Computed values

TaAgO3 (space group R-3c, no. 167); r2SCAN; volume 12.1 Å³ per atom [lab value: TaAgO3 (R3c): volume 12.10 Å³/atom (diffraction)]
Cu2AgPt (space group C2/m, no. 12); SevenNet-0 (machine-learned potential); volume 14.5 Å³ per atom
CrPbO4 (space group Cmmm), +1% biaxial strain in the (001) plane; PBEsol; volume 11.9 Å³ per atom [lab value: unstrained CrPbO4 (P21/c): volume 14.67 Å³/atom (diffraction)]
ordered TlGaS0.5Se1.5 (space group P3m1, no. 156), at 1.5 GPa; MACE-MPA-0+D3(BJ) (machine-learned potential); volume 25.3 Å³ per atom
CuGaF4 (space group Cmmm), at 1 GPa; PBEsol; volume 12.3 Å³ per atom
Ta3ZrSi4 (space group Pmm2, no. 25), at 1.5 GPa; PBEsol; volume 16.0 Å³ per atom
Re3B (space group Cmcm, no. 63), at 6 GPa; PBE; volume 12.3 Å³ per atom [lab value: Re3B (Cmcm) at ambient pressure: volume 12.21 Å³/atom (diffraction)]
Al5NP4 (space group Imm2), -1.6% uniaxial strain along [010]; PBE; volume 18.2 Å³ per atom
In3YN4 (space group Pmmm, no. 47); PBEsol; volume 13.0 Å³ per atom
WTa (space group Cmmm, no. 65), under uniaxial strain of -1.5% in the [010] direction; PBEsol; volume 16.5 Å³ per atom
HgPbCs2Br6 (space group P4/mmm, no. 123), at 1.5 GPa; SevenNet-0 (machine-learned potential); volume 37.7 Å³ per atom
SnTiSr2O6 (space group I4/m, no. 87); LDA; volume 12.2 Å³ per atom